With DFT-HSE06, we obtain for Y2MnRe3Al4C2 (Fmmm) (remark: doubtful) a DOS within ~0.4 eV of E$_F$ of 0.282 states/eV per atom, a spin polarization ratio near the Fermi energy of 3.05 % and a maximum site-projected spin moment of 3.200 μ_B. Calculations on As2 Bi1 La6 P2 Sb1 (C2/m) with DFT-HSE06 yield a DOS within ~0.4 eV of E$_F$ of 0.082 states/eV per atom and a formation energy referenced to the C2/m phases of La$_6$As$_2$SbBi$_3$ and La$_6$As$_2$SbP$_3$ of 37.08 meV atom⁻¹. With TPSS, we obtain for ordered PdAl$_{0.75}$In$_{1.25}$ (P$\bar{4}$3m) a DOS within ~0.4 eV of E$_F$ of 0.396 states/eV per atom. Calculations on Ir1 O4 W1 (I4$_1$md) with DFT-PBEsol yield a DOS within ~0.4 eV of E$_F$ of 0.341 states/eV per atom, a spin polarization ratio near the Fermi energy of 31.19 %, a Hill-averaged shear modulus G$_H$ of 80.51 GPa, an aggregate Young's modulus Y (VRH) of 220.1 GPa, a maximum zone-centre vibrational frequency of the computational cell of 736.5 1/cm and a maximum site-projected spin moment of 0.509 μ_B. With DFT-HSE06, we obtain for Al2 C4 Ta1 Ti5 (P3m1) a DOS within ~0.4 eV of E$_F$ of 0.247 states/eV per atom. Calculations on Co1 Pt3 Si8 (Pm$\bar{3}$m) with DFT (LDA) yield a DOS within ~0.4 eV of E$_F$ of 0.191 states/eV per atom. Calculations on Al9 Nb1 Ta2 (Fmmm) with DFT (LDA) yield a DOS within ~0.4 eV of E$_F$ of 0.185 states/eV per atom. With DFT-r2SCAN, we obtain for Ba1 Pt1 Sn3 (I4mm) a DOS within ~0.4 eV of E$_F$ of 0.330 states/eV per atom. Calculations on Al1 Cu2 Mo1 (Cmmm) with DFT-PBEsol yield a DOS within ~0.4 eV of E$_F$ of 0.307 states/eV per atom and a maximum zone-centre vibrational frequency of the computational cell of 368.2 1/cm. With DFT-r2SCAN, we obtain for Hf4SbAs3Bi4 (I4mm) (remark: doubtful) a DOS within ~0.4 eV of E$_F$ of 0.190 states/eV per atom. Calculations on ordered W$_{0.5}$Mo$_{0.5}$Si$_{1.75}$Ge$_{0.25}$ (I4mm) with DFT-r2SCAN yield a DOS within ~0.4 eV of E$_F$ of 0.107 states/eV per atom. With optPBE-vdW, we obtain for Al9 Nb2 Ti1 (Fmmm) (external pressure of 7.5 GPa) a DOS within ~0.4 eV of E$_F$ of 0.279 states/eV per atom. Calculations on Ag3 As1 O4 (P$\bar{4}$3n) (+3% biaxial strain parallel to (001), zero out-of-plane strain) with DFT (LDA) yield a DOS within ~0.4 eV of E$_F$ of 0.305 states/eV per atom. With DFT-PBEsol, we obtain for Cs2HgBr (Cmcm) a DOS within ~0.4 eV of E$_F$ of 0.420 states/eV per atom. With DFT-PBEsol, we obtain for Ag2 Fe1 Pb1 S4 (Fmm2) a DOS within ~0.4 eV of E$_F$ of 0.480 states/eV per atom, a maximum zone-centre vibrational frequency of the computational cell of 382.9 1/cm and a maximum site-projected spin moment of 2.577 μ_B. With DFT-r2SCAN, we obtain for Nb9Fe2Ru (C2/m) (+2% biaxial strain in the (001) plane) a DOS within ~0.4 eV of E$_F$ of 0.707 states/eV per atom, an E(ε) − E(0) of 11.46 meV atom⁻¹ and an average of the two in-plane principal stresses (tension taken as positive) of 5.408 GPa. Calculations on Au1 Ba1 Ge1 Sn2 (I4mm) with DFT-PBEsol yield a DOS within ~0.4 eV of E$_F$ of 0.278 states/eV per atom, a maximum zone-centre vibrational frequency of the computational cell of 196.1 1/cm and a formation energy referenced to the I4mm phases of BaAuSn$_3$ and BaAuGe$_3$ of 5.522 meV atom⁻¹. With DFT-r2SCAN, we obtain for Cd2 Gd2 Ge4 Ni1 Pt1 (C222) a DOS within ~0.4 eV of E$_F$ of 0.272 states/eV per atom, a spin polarization ratio near the Fermi energy of -4.57 %, a maximum site-projected spin moment of 7.129 μ_B and a formation energy referenced to the I$\bar{4}$m2 phases of CdGdPtGe$_2$ and CdGdNiGe$_2$ of -4.480 meV atom⁻¹. Calculations on Ga3 Hf2 Nb1 Ni6 (Immm) with DFT-r2SCAN yield a DOS within ~0.4 eV of E$_F$ of 0.637 states/eV per atom and a maximum zone-centre vibrational frequency of the computational cell of 232.9 1/cm. Calculations on theta-MnN (I4/mmm) with PBEsol+SOC yield a DOS within ~0.4 eV of E$_F$ of 0.449 states/eV per atom, a maximum site-projected spin moment of 3.137 μ_B and a largest orbital moment magnitude on any atom of 0.003 μ_B. When MnN (theta-MnN, tetragonally distorted NaCl type, I4/mmm) is measured, the ordered moment is 3.3 μB (for Mn, 300 K, neutron powder diffraction). With r²SCAN+rVV10, we obtain for Pb2NiN2 (I4/mmm) (on the lattice of Ca2NiN2) a DOS within ~0.4 eV of E$_F$ of 0.753 states/eV per atom. Calculations on Co1 Ni1 Zr4 (I422) with HLE17 yield a DOS within ~0.4 eV of E$_F$ of 1.242 states/eV per atom. With HSE12, we obtain for Ta2AgF12 (P-1) a DOS within ~0.4 eV of E$_F$ of 0.185 states/eV per atom. With OFR2, we obtain for Bi1 Co4 In4 Sb3 (P$\bar{4}$3m) a DOS within ~0.4 eV of E$_F$ of 0.782 states/eV per atom. Calculations on Ir1 Si2 Ta1 Zr1 (F222) with DFT-r2SCAN yield a DOS within ~0.4 eV of E$_F$ of 0.809 states/eV per atom and a maximum zone-centre vibrational frequency of the computational cell of 540.4 1/cm. Calculations on ordered Pt$_4$NiZn$_{0.5}$Hg$_{0.5}$ (I4/mmm) with optB88-vdW yield a DOS within ~0.4 eV of E$_F$ of 0.989 states/eV per atom, a spin polarization ratio near the Fermi energy of -18.28 % and a maximum site-projected spin moment of 0.778 μ_B. Calculations on Ge1 Pd3 (I4/mcm) with MS1 yield a DOS within ~0.4 eV of E$_F$ of 0.340 states/eV per atom. With DFT-PBEsol, we obtain for YSc2Rh3Ni6 (C2/m) a DOS within ~0.4 eV of E$_F$ of 1.096 states/eV per atom, a spin polarization ratio near the Fermi energy of -16.69 %, a Hill-averaged shear modulus G$_H$ of 70.98 GPa, an aggregate Young's modulus Y (VRH) of 186.7 GPa, a maximum zone-centre vibrational frequency of the computational cell of 269.8 1/cm and a maximum site-projected spin moment of 0.331 μ_B. Calculations on 1T-NiTe$_2$ with DFT-PBEsol yield a DOS within ~0.4 eV of E$_F$ of 0.529 states/eV per atom and a maximum zone-centre vibrational frequency of the computational cell of 224.0 1/cm. With HISS, we obtain for Hf1 N6 Ta5 (P$\bar{6}$m2) (lattice parameters set to HfZr$_5$N$_6$ values) a DOS within ~0.4 eV of E$_F$ of 0.192 states/eV per atom. With DFT (LDA), we obtain for Ni3 Sb1 (P6$_3$/mmc) a DOS within ~0.4 eV of E$_F$ of 0.815 states/eV per atom. Calculations on Al2 C4 Mo3 Ta3 (P$\bar{3}$m1) with HISS yield a DOS within ~0.4 eV of E$_F$ of 0.334 states/eV per atom.